C2H8N2O3Pt (P212121): calculated and measured properties

Volume. In the lab it is 9.04 Å³/atom (298 K, diffraction). Calculations give 8.59 Å³/atom with r2SCAN+rVV10.